1. ScZrTi2Bi2 in I4mm: DFT (r2SCAN) softest optical mode frequency at q = 0 (negative if unstable) 71.33 1/cm
2. Sn6S3SeTe2 in #12: PET-OMat-S (machine-learned potential) Hill-averaged shear modulus GH 21.80 GPa, polycrystalline Young's modulus (Hill) 56.47 GPa, Poisson's ratio from the Hill-averaged bulk and shear moduli 0.295, vL (polycrystal) 3.640 km s⁻¹, polycrystalline transverse sound velocity 1.962 km s⁻¹, Debye temperature from elastic constants 214.9 K
3. AuCuLaMg in #160: DFT-PBEsol (remark: without LO-TO splitting) maximum zone-center phonon frequency (no LO-TO splitting) 269 1/cm
4. NbAlBa2O6 in #225: hybrid DFT (HSE06) volume 12.5 Å³ per atom
5. Rb2AsPSe6 in #44: PBEsol+D3(BJ) (remark: doubtful: it relaxed to a cell whose proportions differ from the given one's by over 8%) formation energy per atom -0.42 eV/atom
6. AlGa2BP4 in #111: B3PW91 calculated bandgap energy 2.19 eV
7. ZrSc2N3 in #71, -1.5% [010] uniaxial strain: HSE12s softest optical mode frequency at q = 0 (negative if unstable) 223.2 1/cm
8. Cd5SeTe4 in #160, biaxial ε∥ = -2%, (0001) plane: Stillinger-Weber (force field) ΔE vs. the undeformed cell 7.303 meV/atom, avg. in-plane stress (+ = tension) -1.823 GPa
9. In2Al3AsBi4 in #160: MACE-MPA-0 (machine-learned potential) softest optical mode frequency at q = 0 (negative if unstable) 19.01 1/cm
10. TiZr3C in #221: WC formation energy per atom -0.26 eV/atom
11. wurtzite CdSe in P63mc: hybrid DFT (HSE06) softest optical mode frequency at q = 0 (negative if unstable) 36.78 1/cm
12. Ag3Pt in #221, biaxial ε∥ = +2%, (111) plane: DFT (r2SCAN) lattice constant a 4.081 Å, density 12.68 g cm⁻³, mean nearest-neighbor separation 2.849 Å, smallest first-neighbour distance of platinum 2.849 Å, longest Pt bond length in the first coordination shell 2.922 Å, out-of-plane strain ε⊥ for the (111) orientation -1.819 %
13. Ge3Sn in #156: GFN1-xTB (tight binding) volume 26.1 Å³ per atom
14. La2AsTe in #123: DFT-PBEsol volume 30.6 Å³ per atom
15. CdNSe3 in #148: HSE06+D3(BJ) density of states within about 0.2 eV of the Fermi energy 0.132 states/eV per atom
16. Ti2Ru3In in P4/mmm: DFT (LDA) (remark: doubtful: it includes the strain energy of another functional's geometry) formation energy per atom -0.51 eV/atom
17. RhTaTi2 in #123: rev-vdW-DF2 formation energy per atom -0.44 eV/atom
18. GdVO4 in I41/a: HSEsol volume 11.9 Å³ per atom; vs experiment: GdVO4 (I41/amd): volume 13.63 Å³/atom (diffraction)
19. MgSiO3 in #72, [001], [010] shear strain component = +1.12%: PET-OMat-S (machine-learned potential) ΔE vs. the undeformed cell 0.304 meV/atom, τ 0.582 GPa
20. TiS3 in Cmcm: GFN1-xTB (tight binding) (remark: doubtful: it relaxed to a cell whose proportions differ from the given one's by over 8%; without LO-TO splitting) maximum zone-center phonon frequency (no LO-TO splitting) 508 1/cm; vs experiment: TiS3 (monoclinic, P21/m): highest zone-centre phonon 556 cm⁻¹ (300 K, Raman spectroscopy)
21. MnGa2In6 in P-62m: DFT (r2SCAN) density of states within about 0.2 eV of the Fermi energy 0.467 states/eV per atom, largest local spin magnetic moment μ_spin 4.138 μB
22. zinc-blende SiGe, +1.2% [001] uniaxial strain: GFN1-xTB (tight binding) volume 23.2 Å³ per atom
23. SnCaS2 in #123, biaxial ε∥ = +1.5%, (001) plane: r2SCAN+rVV10 ΔE vs. the undeformed cell 5.017 meV/atom, avg. in-plane stress (+ = tension) 2.187 GPa
24. GeP in #160: DFT (r2SCAN) (remark: doubtful: so small a gap may close between the k-points) calculated bandgap energy 0.06 eV; vs experiment: GeP (C2/m): band gap 0.9 eV
25. InAg2F5 in #71: r2SCAN+D3(BJ)-ATM softest optical mode frequency at q = 0 (negative if unstable) 61.02 1/cm, average ε∞ 2.844, static refractive index n(0) averaged over directions 1.686
26. Ga2Au2SeS3 in #8: hybrid DFT (HSE06) calculated bandgap energy 2.52 eV
27. ReWS3Se in #156: r2SCAN+D3(BJ) volume 18.3 Å³ per atom
28. Cd2Al2Se5 in P-3m1, on the lattice of Mg2Al2Se5: SevenNet-l3i5+D3(BJ) (machine-learned potential) softest optical mode frequency at q = 0 (negative if unstable) 30.40 1/cm
29. SrBaCsFrF6 in #216: AM05 CBM effective mass 0.45 m₀
30. Zn4MgSeS2Te2 in #8: SevenNet-0 (machine-learned potential) bulk modulus B 50 GPa
31. TaSi4C3Ge2 in #8: HSE12 density of states within about 0.2 eV of the Fermi energy 0.209 states/eV per atom
32. Na2BrCl in Cmmm: DFT (r2SCAN) calculated bandgap energy 5.08 eV